Crystal & Symmetry & Method & Result & experiment \\
\hline
CsAgBrCl2 & I4/mmm & r²SCAN+rVV10 & volume 28.1 Å^3/atom & - \\
PtRh$_{2}$O$_{4}$ & P2/c & DFT-r2SCAN & mass density 8.39 g/cm³; energy relative to competing phases 208 meV atom⁻¹; cohesive energy 4.60 eV per atom; total density of states (TDOS) at E$_{F}$ 0.46 per eV per atom & - \\
CsNaAg$_{2}$F$_{5}$ & P4/mmm & DFT-r2SCAN & volume 16.3 Å^3/atom & - \\
B2SeS & R-3m & r²SCAN+rVV10 & volume 15.0 Å^3/atom & - \\
orthorhombic BiSbSe$_{3}$ & Pnma & a Pourbaix diagram (r²SCAN+D4, with tabulated energies of ions and oxides) & maximum fraction of atoms other than O and H dissolved or released as gas at pH 1 between −0.7 and 0.7 V 80 %; V(O-containing solid products)/V(parent) at maximum ΔG$_{pbx}$ over −0.7 to 0.7 V, pH 1 0.0; maximum aqueous decomposition free energy ΔG$_{pbx}$ between −0.7 and 0.7 V at pH 1 0.89 eV per atom & - \\
Nd$_{4}$C$_{6}$H$_{3}$ & I$\bar{4}$3d & r²SCAN+rVV10 & mass density 6.61 g/cm³; energy relative to competing phases 149 meV atom⁻¹; total density of states (TDOS) at E$_{F}$ 0.50 per eV per atom & - \\
PO$_{2}$ & Cmc2$_{1}$ & r²SCAN+rVV10 & net magnetization 0.00 Bohr magnetons per atom & - \\
Zr2GaN & P63/mmc & DFT-PBE & shear modulus 91 GPa; Young modulus 227 GPa & - \\
K$_{3}$Fe$_{5}$O$_{10}$ & Cm & r²SCAN+U & mass density 3.82 g/cm³; energy relative to competing phases 56 meV atom⁻¹ & - \\
ordered Cs$_{1.5}$K$_{1.5}$GdCl$_{6}$ & P1 & r²SCAN+rVV10 & calculated bandgap energy 4.52 eV & - \\
rutile-type MnF$_{2}$ & - & DFT-PBE & mass density 3.81 g/cm³; energy relative to competing phases -105 meV atom⁻¹; cohesive energy 4.41 eV per atom & density = 3.922 g/cm³ (rutile, 298 K, X-ray density), cohesive energy = 4.44 eV per atom (heats of formation) \\
AcIr$_{2}$BeB & Fdd2 & DFT-PBE & mass density 12.45 g/cm³; energy relative to competing phases -54 meV atom⁻¹; cohesive energy 6.33 eV per atom; total density of states (TDOS) at E$_{F}$ 0.24 per eV per atom & - \\
CsCeCuS$_{3}$ & Cmcm & DFT-PBE & volume 27.6 Å^3/atom & - \\
NiFe$_{3}$O$_{5}$F & C2 & r²SCAN+U & maximum magnetic moment on an individual atom 3.89 μB; saturation magnetisation μ_0M_s 0.00 T; energy change from FM to the most stable non-FM ordering -200 meV per magnetic atom & - \\
Be3CrO5H & P-3m1 & r²SCAN+rVV10 & volume 7.4 Å^3/atom & - \\
Ag2PdCl6 & R-3 & r²SCAN+rVV10 & net magnetization 0.00 Bohr magnetons per atom & - \\